trigonal RbInSn2Te6 in P-31m, no. 162
functional: HSE06
computed band-gap energy: 0.48 eV

hexagonal Fe3VS4 in P6_3mc, no. 186
functional: r2SCAN+rVV10
computed band-gap energy: 0.59 eV

cubic IrSbTe in P2_13, no. 198, start: r²SCAN
functional: GW (G₀W₀@r2SCAN)
computed band-gap energy: 1.08 eV

SrI2 in I41/amd
functional: HSE06
computed band-gap energy: 4.73 eV

hexagonal bismuth telluroiodide in P6_3mc, no. 186
functional: HSE06+D3
computed band-gap energy: 1.59 eV
experiment: BiTeI (trigonal polar layered, P3m1): band gap 0.36 eV (optical spectroscopy)

rhombohedral Ca2MnReO6 in R3, no. 146
functional: r2SCAN
computed band-gap energy: 0.18 eV

triclinic Mn7O12 in P-1, no. 2
functional: r2SCAN+U
computed band-gap energy: 1.30 eV

tetragonal BaCo2As2 in I4/mmm, no. 139
functional: PBEsol
computed band-gap energy: 0.00 eV
experiment: band gap 0 eV (metallic, no gap)